Relaxed structures from a DFT study of α-Ga2O3 (R-3c) with F on 2.08% of the O sites (1.3×10²¹ cm⁻³); periodic array of neutral dopants, at the undoped r2SCAN lattice

They can include metastable forms, forms that only their symmetry keeps from distorting, and reference structures, such as a clean host or a free molecule. Many lattices were held, and may come from another functional.

A doped cell (1 F, 32 Ga and 47 O atoms), relaxed in r2SCAN on the undoped crystal's lattice:
80
Lattice="4.9855 8.6352 0 4.9855 -8.6352 0 -4.9855 -2.8784 -8.9624" pbc="T T T"
Ga -2.491 -4.362 -8.659
Ga 2.498 -4.317 -8.665
Ga 0.007 0 -8.662
Ga -0.087 -8.65 -8.59
O 0.988 -10.062 -7.867
O 0.766 -7.102 -7.878
O 3.251 -2.742 -7.851
O -1.504 -5.788 -7.844
O 3.47 -5.759 -7.844
O 0.76 -4.464 -7.849
O -1.739 -2.794 -7.803
O 0.973 -1.45 -7.84
O -1.736 -0.149 -7.844
O 3.195 -0.131 -7.82
O 0.745 1.57 -7.841
O 0.754 4.186 -7.837
Ga 2.492 -7.203 -7.03
Ga 0.013 -2.894 -7.013
Ga 4.984 -2.878 -7.019
Ga 2.466 1.448 -6.992
Ga -0.004 -5.765 -6.432
Ga -2.487 -1.436 -6.378
Ga 2.48 -1.435 -6.414
Ga -0.017 2.881 -6.428
O 1.724 -8.506 -5.603
O 1.729 -5.893 -5.618
O -0.748 -4.192 -5.606
O 4.227 -4.188 -5.59
O 1.511 -2.878 -5.599
O -0.749 -1.565 -5.594
O 4.227 -1.568 -5.61
O 1.728 0.137 -5.581
O -0.987 1.438 -5.6
O 3.999 1.44 -5.6
O 1.724 2.75 -5.598
O 1.502 5.756 -5.6
Ga 2.481 -4.32 -4.785
Ga -0.005 0.008 -4.767
Ga 4.97 -0.002 -4.772
Ga 2.499 4.314 -4.822
Ga 2.467 -7.203 -4.208
Ga 0.013 -2.863 -4.187
Ga 4.985 -2.878 -4.18
Ga 2.492 1.446 -4.17
O 3.482 -8.603 -3.356
O 3.196 -5.625 -3.379
O 0.973 -4.306 -3.358
O 0.759 -1.292 -3.351
O 5.741 -1.307 -3.362
O 3.47 0.002 -3.355
O 5.731 1.309 -3.359
O 3.249 3.028 -3.358
O 3.246 5.673 -3.397
O 5.974 -4.329 -3.333
O 3.252 -3.014 -3.349
O 0.766 1.346 -3.321
Ga 4.899 -5.741 -2.608
Ga 2.497 -1.439 -2.535
Ga 7.481 -1.393 -2.54
Ga 4.992 2.878 -2.539
Ga 2.565 4.421 -2.045
Ga 2.484 -4.309 -1.938
Ga 0.017 0.013 -1.928
Ga 4.98 -0.003 -1.944
O 4.266 -7.027 -1.109
O 4.267 -4.485 -1.128
O 6.735 -2.754 -1.13
O 1.736 -2.749 -1.112
O 4.007 -1.449 -1.114
O 1.749 -0.123 -1.107
O 6.722 -0.129 -1.125
O 4.223 1.564 -1.111
F 1.639 2.879 -1.119
O 6.498 2.879 -1.118
O 4.223 4.194 -1.128
O 4.008 7.207 -1.122
Ga 5.002 -2.89 -0.308
Ga 7.469 1.431 -0.299
Ga 4.979 5.76 -0.292
Ga 2.565 1.338 -0.192
